## scandium carbodiimide [R$\bar{3}$c, rhombohedral]
r²SCANh results
calculated smallest direct gap: 4.54 eV
D$_{calc}$: 2.36 g/cc
decomposition energy ΔE$_{d}$ (compound minus competing phases): -65 meV/atom

## CdCu$_{2}$O$_{4}$ [I4$_{1}$/a, tetragonal]
r²SCANh results
calculated smallest direct gap: 1.43 eV
D$_{calc}$: 6.82 g/cc
decomposition energy ΔE$_{d}$ (compound minus competing phases): 2 meV/atom

## Ag$_{2}$CaTe$_{2}$ [P$\bar{3}$m1, trigonal]
hybrid DFT (HSE06) results
calculated smallest direct gap: 1.80 eV
calculated band gap including spin-orbit coupling: 1.53 eV
D$_{calc}$: 6.11 g/cc
decomposition energy ΔE$_{d}$ (compound minus competing phases): -9 meV/atom

## hexagonal trisodium antimonide
r²SCANh results
calculated smallest direct gap: 1.34 eV
calculated band gap including spin-orbit coupling: 1.16 eV
D$_{calc}$: 2.72 g/cc
decomposition energy ΔE$_{d}$ (compound minus competing phases): -100 meV/atom
measured: band gap 1.1 eV (α), density 2.67 g/cm³ (hexagonal, calculated from crystal structure)

## Ag$_{2}$HgSe$_{3}$SiTe [Cm, monoclinic]
hybrid DFT (HSE06) results
calculated smallest direct gap: 0.86 eV
calculated band gap including spin-orbit coupling: 0.79 eV

## AgCuHgS$_{4}$Si [I$\bar{4}$, tetragonal]
hybrid DFT (HSE06) results
calculated smallest direct gap: 1.47 eV
calculated band gap including spin-orbit coupling: 1.46 eV

## Bi$_{2}$Pb$_{3}$Se$_{6}$ [R$\bar{3}$m, rhombohedral]
hybrid DFT (HSE06) results
calculated smallest direct gap: 0.73 eV
calculated band gap including spin-orbit coupling: 0.06 eV

## Ge$_{2}$O$_{7}$SrZr [P2$_{1}$/c, monoclinic]
hybrid DFT (HSE06) results
calculated smallest direct gap: 5.74 eV

## NaNbO$_{2}$ [P6$_{3}$/mmc, hexagonal]
hybrid DFT (HSE06) results
calculated smallest direct gap: 2.45 eV
calculated band gap including spin-orbit coupling: 2.26 eV
D$_{calc}$: 5.68 g/cc
decomposition energy ΔE$_{d}$ (compound minus competing phases): -83 meV/atom

## Ba$_{2}$O$_{5}$Sc$_{2}$ [Pbam, orthorhombic]
hybrid DFT (HSE06) results
calculated smallest direct gap: 4.34 eV
D$_{calc}$: 5.26 g/cc
decomposition energy ΔE$_{d}$ (compound minus competing phases): 17 meV/atom

## KSb$_{2}$Se$_{4}$ [P$\bar{1}$, triclinic]
hybrid DFT (HSE06) results
calculated smallest direct gap: 1.99 eV
calculated band gap including spin-orbit coupling: 1.62 eV

## KLiTe$_{2}$ [Pnma, orthorhombic]
hybrid DFT (HSE06) results
calculated smallest direct gap: 1.40 eV
calculated band gap including spin-orbit coupling: 1.33 eV

## β-copper divanadate [C2/c, monoclinic]
DFT (r2SCAN) results
calculated smallest direct gap: 1.46 eV

## Ca2Ga2S5 [P-3m1]
hybrid DFT (HSE06) results
calculated smallest direct gap: 1.76 eV

## pyrochlore neodymium zirconium oxide
hybrid DFT (HSE06) results
remark: 4f levels left out
calculated smallest direct gap: 5.17 eV

## tetragonal strontium hafnium oxide [I4/mcm, tetragonal]
hybrid DFT (HSE06) results
calculated smallest direct gap: 5.78 eV
calculated band gap including spin-orbit coupling: 5.64 eV
measured: SrHfO3 (Pnma): band gap 6.1 eV (film, spectroscopic ellipsometry); SrHfO3 (cubic perovskite, Pm-3m): band gap 6.1 eV

## GeNiO$_{6}$Te [P$\bar{3}$1c, trigonal]
hybrid DFT (HSE06) results
calculated smallest direct gap: 4.65 eV
D$_{calc}$: 6.19 g/cc
decomposition energy ΔE$_{d}$ (compound minus competing phases): 13 meV/atom

## GeSe$_{4}$Zn$_{2}$ [I$\bar{4}$2m, tetragonal]
HSE06+D3 results
calculated smallest direct gap: 2.64 eV
calculated band gap including spin-orbit coupling: 2.49 eV
D$_{calc}$: 5.26 g/cc
decomposition energy ΔE$_{d}$ (compound minus competing phases): 5 meV/atom

## BaIn$_{2}$Sb$_{4}$ [P2$_{1}$/c, monoclinic]
hybrid DFT (HSE06) results
calculated smallest direct gap: 1.06 eV
measured: BaIn2Sb4 (Pnma): band gap 0.1 eV (approximate)

## Bi2Te2O5(TeO3)2 [P21/c]
hybrid DFT (HSE06) results
calculated smallest direct gap: 4.20 eV
D$_{calc}$: 6.76 g/cc
decomposition energy ΔE$_{d}$ (compound minus competing phases): -4 meV/atom
measured: Bi2Te2O5(TeO3)2 (chekhovichite, P21): density 7.005 g/cm³ (from X-ray cell)

## Br$_{2}$HLa [P6$_{3}$/mmc, hexagonal]
hybrid DFT (HSE06) results
calculated smallest direct gap: 4.89 eV
calculated band gap including spin-orbit coupling: 4.87 eV

## Ba2SrTi2O7 [I4/mmm]
hybrid DFT (HSE06) results
calculated smallest direct gap: 3.61 eV

## AgIn$_{5}$Te$_{8}$ [P$\bar{4}$2m, tetragonal]
hybrid DFT (HSE06) results
calculated smallest direct gap: 1.09 eV
calculated band gap including spin-orbit coupling: 0.86 eV
measured: band gap 1.11 eV (optical); AgIn5Te8 (alloy, I-42m): band gap 0.99 eV (UV-vis absorption)

## Ag$_{5}$Cl$_{5}$Hg$_{4}$P$_{8}$ [C2/m, monoclinic]
hybrid DFT (HSE06) results
calculated smallest direct gap: 2.22 eV
calculated band gap including spin-orbit coupling: 1.91 eV

## Br$_{9}$CsZr$_{2}$ [P2/c, monoclinic]
r²SCAN+rVV10 results
calculated smallest direct gap: 3.07 eV

## orthorhombic yttrium(III) fluoride [Pnma, orthorhombic]
hybrid DFT (HSE06) results
calculated smallest direct gap: 10.26 eV
calculated band gap including spin-orbit coupling: 10.25 eV

## PdV2O6 [C2/c]
hybrid DFT (HSE06) results
calculated smallest direct gap: 2.01 eV

## gallium orthovanadate [P2/c, monoclinic]
hybrid DFT (HSE06) results
calculated smallest direct gap: 2.92 eV
D$_{calc}$: 5.34 g/cc
decomposition energy ΔE$_{d}$ (compound minus competing phases): 91 meV/atom

## MgNa$_{2}$Te$_{2}$ [Ibam, orthorhombic]
hybrid DFT (HSE06) results
calculated smallest direct gap: 2.90 eV
calculated band gap including spin-orbit coupling: 2.68 eV

## AsGaSZn [R3m, rhombohedral]
hybrid DFT (HSE06) results
calculated smallest direct gap: 1.92 eV

## Al$_{2}$InP$_{3}$ [Cc, monoclinic]
HSE06+D3 results
calculated smallest direct gap: 2.45 eV
calculated band gap including spin-orbit coupling: 2.23 eV
D$_{calc}$: 3.40 g/cc
decomposition energy ΔE$_{d}$ (compound minus competing phases): 3 meV/atom

## S$_{2}$TeZn$_{3}$ [Cc, monoclinic]
hybrid DFT (HSE06) results
calculated smallest direct gap: 2.50 eV
D$_{calc}$: 4.74 g/cc
decomposition energy ΔE$_{d}$ (compound minus competing phases): 41 meV/atom